DFT results

[B2GP-PLYP-D3(BJ)//ωB97X-D3(BJ)] dissociative electron attachment to gas-phase CH2FCN producing CH2F⁻ and CN, parent molecule: fluoroacetonitrile (remark: not checked against measurements): thermochemical threshold at 0 K = 4.98 eV
[ωB97M-V//r²SCAN+rVV10] pristine amorphous HfO2, MoOCl4 adsorbed, 1.19 nm² cell (remark: not checked against measurements; one patch of a glass that a learned potential made; the adsorbed molecule has a nearly broken bond): non-dissociative adsorption energy (negative if bound) = -2.96 eV
[harmonic transition-state theory on rev-vdW-DF2] cyclo[C(C(CH3)2)CHCHC(CH2)CHCH]* → cyclo[C(C(CH2)(CH3))CHCHC(CH2)CHCH]* + H* on Ru(0001) (remark: this method missed its lab check on barriers): log10 of the forward rate coefficient in s⁻¹ at 200 °C = 9.0, log10 of the forward rate coefficient in s⁻¹ at 300 °C = 9.7, log10 of the forward rate coefficient in s⁻¹ at 400 °C = 10.3, log10 kb (s⁻¹ per site, unit coverages) at 300 °C = 4.4, log10 of the reactive sticking coefficient at 300 °C = 0.0
[ωB97M-V//ωB97X-D3(BJ)] the gas-phase ion-pair formation e⁻ + TeOBr → TeO⁺ + Br⁻ + e⁻ (remark: not checked against measurements): thermochemical threshold at 0 K = 8.07 eV
[HSE06 ΔSCF on r²SCAN+rVV10 geometries] unpassivated silicon (100) in the p(2×2) tilted-dimer structure, F atom (bonded to Si of the surface; one of 3 alike) of reacted ClF3 (split into Cl (on Si) and 3 × F (on Si)), coverage 0.85 per nm² (remark: not checked against measurements; other products may be lower): F 1s XPS chemical shift from gas-phase ClF3 (reference averaged over its chemically distinct F atoms bonded to Cl) = -2.71 eV
[a mean-field microkinetic model on optB88-vdW//rev-vdW-DF2 (worse than guessing on published processes)] TiAl thermal ALD (Ti(C6H6)2 → AlCl3 → H2) on Al-terminated gamma-TiAl(110), doses: 10 Pa for 2 s then 100 Pa for 10 s then 100 Pa for 10 s, with 5 s purges (remark: this model missed its lab check; the model has no sink for the precursor's carbon, so any that stays limits growth; saturation is unsure, as dense layers rebuild the surface; no growth of TiAl, with solid TiC favoured; that may be false, as this functional puts deposition too far uphill; the lack of growth may be false, as a ligand can't leave in the model): net growth per cycle (GPC) of Al at 100 °C = 0.00 atoms/nm², net growth per cycle (GPC) of Ti at 100 °C = 0.00 atoms/nm²
[ωB97M(2) with measured sublimation enthalpies and rev-vdW-DF2's formation energy of the solid] the reaction TiCpCl3(g) + 4 Al(CH3)3(g) → Al3Ti(s) + AlCl3(g) + 17/5 CpH(g) + 103/10 H2(g) (remark: the same calculation in ωB97M-V missed its lab check): enthalpy change of the reaction at 298 K = 6.10 eV
[rev-vdW-DF2] rhombohedral ScF3 [R-3c, #167] (remark: has imaginary modes): atomic volume = 15.5 A^3/atom; vs measured: ScF3 (Pm-3m): volume = 16.15 Å³/atom (300 K, diffraction)
[DD-RSH-CAM] C [Fd-3m, #227], substitutional bromine dopant: zero-phonon line for hole capture in charge state 0 = 3.20 eV, relaxation energy E_rel (hole capture, initial charge 0) = 0.59 eV, average phonon energy ⟨ħω⟩ for hole trapping at a defect of charge 0 = 77 meV, Huang–Rhys factor S (lower bound, hole capture, q = 0) = 7.7, classical nonradiative hole-trapping barrier (defect charge 0 before capture) = 2.86 eV, peak photon energy emitted if hole capture by the 0 charge state is radiative = 2.61 eV
[ωB97X-D3(BJ)] gaseous Ru(CO)(PF3), name: carbonyl(trifluorophosphine)ruthenium (remark: a ground state's spin is unsure): Ru–C interatomic distance = 1.787 angstrom, Ru–P interatomic distance = 2.075 angstrom, bond angle ∠(C–Ru–P) = 86 deg
[LAK on r²SCAN geometries] amorphous mixed oxide of indium, gallium and zinc in the atomic proportions 2:3:1, In atom (bonded to 5 O; 2.76 Å from the defect) at interstitial H (charge -1; as a hydroxyl; nearest metals Ga at 2.5 Å, Ga at 2.7 Å, In at 2.8 Å, In at 3.0 Å and Ga at 3.2 Å) (remark: such values missed their lab check, which had only other elements; a learned potential made the glass; it may ionize in a larger cell; metals trap two of the electrons, and in HSE06 such forms are almost never as stable as charge +1; the sign means little, as η is near 1): ¹¹⁵In NMR quadrupolar coupling parameter C_Q = -93 MHz
[r²SCAN] amorphous In-Ga-Zn oxide (In:Ga:Zn = 4:2:3), Zn atom (bonded to 4 O; 2.90 Å from the defect) at interstitial H (charge -1; as H on metal; nearest metals In at 1.7 Å, In at 2.1 Å, Zn at 2.9 Å, Ga at 3.0 Å and In at 3.1 Å) (remark: not checked against measurements; a learned potential made the glass; usually not the lowest form at this charge; without the cell's charged background, about 0.2 eV higher per unit of positive charge; with the core hole its sign may differ): initial-state ΔBE(Zn 1s) vs. the Zn mean in the defect-free film = 0.10 eV, initial-state Zn 1s core-level shift (CLS) from the same atom's binding energy in the pristine structure = -0.10 eV